Simulation summary

At the r²SCAN level, the (110) surface of MnFeB8 in P2/m, #10 (7.5 Å slab) (remark: doubtful) shows a work function of 4.89 eV.

According to GGA-PBEsol, the (100) surface of Ti5NbN6 in C2/m, #12 (12.7 Å slab) has a work function of 3.13 eV.

At the r²SCAN level, the (001) surface of Ru2Rh in Cmcm, #63 (10.7 Å slab) shows a work function of 5.13 eV.

According to GGA-PBE, the (010) surface of Ni2GeSi in Pmc21 (5.6 Å film) has a work function of 4.16 eV.

According to GGA-PBE, the (11-20) surface of Ge4SiC3 in P3m1, #156 (5.0 Å slab) has a work function of 4.50 eV.

According to GGA-PBE, the (010) surface of HfTiSi2 in P21/m (3.7 Å film) has a work function of 4.16 eV.

At the GGA-PBE level, the (110) surface of CoFe3 in P4/mmm, #123 (7.9 Å slab) shows a work function of 4.85 eV.

According to GGA-PBE, the (001) surface of beta-MoB in Cmcm (6.1 Å film) has a work function of 4.30 eV.

At the GGA-PBE level, the (100) surface of SrNi2As2 in I4/mmm (6.2 Å film) shows a work function of 3.78 eV.

At the revPBE level, the (111) surface of fcc gold (9.4 Å slab) shows a work function of 4.88 eV. Measurements on it find a work function of 5.5 eV ((111) face, two-photon photoemission).

At the GGA-PBE level, the (10-11) surface of CoAl4 in R-3m, #166 (4.9 Å slab) shows a work function of 4.18 eV.

According to GGA-PBEsol, a 2D sheet of titanium diselenide has a work function of 5.34 eV.